Calculated properties

half-Heusler ScPdSb
functional: r²SCAN
elastic constant C44: 60.58 GPa
Poisson's ratio (Hill average): 0.298
longitudinal speed of sound in a polycrystal: 4.994 km/s
transverse speed of sound in a polycrystal: 2.680 km/s
elastic Debye temperature: 321.4 K

tetragonal Bi₂ScAlO₆ (No. 123)
functional: GGA-PBEsol
remark: doubtful
hole mass (harmonic mean over directions): 1.429 m_e

monoclinic SnSi₅ (No. 12), biaxially strained by +3% in the (100) plane
functional: GFN1-xTB (tight binding)
volume: 24 Å³ per atom

LaPt3B (P6/mmm), +1.6% biaxial strain in the (0001) plane
functional: GGA-PBEsol
volume: 16 Å³ per atom

trigonal Au₂PbSnO₄ (No. 164)
functional: GGA-PBE
volume: 18 Å³ per atom

rhombohedral Cd₂GeSiO₆ (No. 146)
functional: r2SCAN+rVV10
volume: 11 Å³ per atom

o-SiP₂ (No. 55)
functional: PET-OMat-S+D3(BJ) (machine-learned potential)
volume: 19 Å³ per atom
measured: SiP2 (Pa-3): volume = 15.36 Å³/atom (diffraction)

4H-ZnS, biaxially strained by -0.8% in the (0001) plane
functional: PET-OMat-S+D3(BJ) (machine-learned potential)
remark: without LO-TO splitting
highest zone-center phonon frequency: 347 cm⁻¹
measured: unstrained ZnS (F-43m): highest zone-centre phonon = 277 cm⁻¹ (Raman scattering at room temperature)

orthorhombic IrPtGe₂ (No. 31), under 12 GPa pressure
functional: GGA-PBEsol
density of states within about 0.2 eV of the Fermi level: 0.141 states/eV per atom

orthorhombic In₂Al₂N₃P (No. 25), biaxially strained by +2.25% in the (001) plane
functional: GGA-PBEsol
volume: 15 Å³ per atom

orthorhombic Rb₂SrSnIBr₅ (No. 47), under 2 GPa pressure
functional: GGA-PBEsol
lattice constant a: 5.644 Å
lattice constant b: 5.924 Å
lattice constant c: 11.33 Å
density: 3.962 g/cm³
mean distance to the nearest neighbour: 3.054 Å
shortest distance from Rb to its first shell of neighbours: 3.890 Å

orthorhombic ZrTiO₂S₂ (No. 65)
functional: GGA-PBEsol
volume: 15 Å³ per atom

monoclinic CrFe₄ (No. 12), +2.4% strain applied along the [001] axis
functional: GGA-PBEsol
remark: doubtful
density of states within about 0.2 eV of the Fermi level: 0.844 states/eV per atom
spin polarisation near the Fermi level: 26.91 %
largest spin moment on one atom: 2.262 μB
energy relative to the unstrained cell: 6.329 meV/atom
uniaxial stress, positive in tension: 7.717 GPa

Sr2TiPbO6 (P4/mmm)
functional: HSE
calculated smallest direct gap: 2.417 eV

Bi2OSBr2 (P-4m2)
functional: PBE+D3(BJ)
lattice constant a: 4.245 Å
lattice constant c: 7.777 Å
density: 7.415 g/cm³
mean distance to the nearest neighbour: 2.810 Å

tetragonal HgCuAs (No. 129)
functional: GGA-PBEsol
volume: 18 Å³ per atom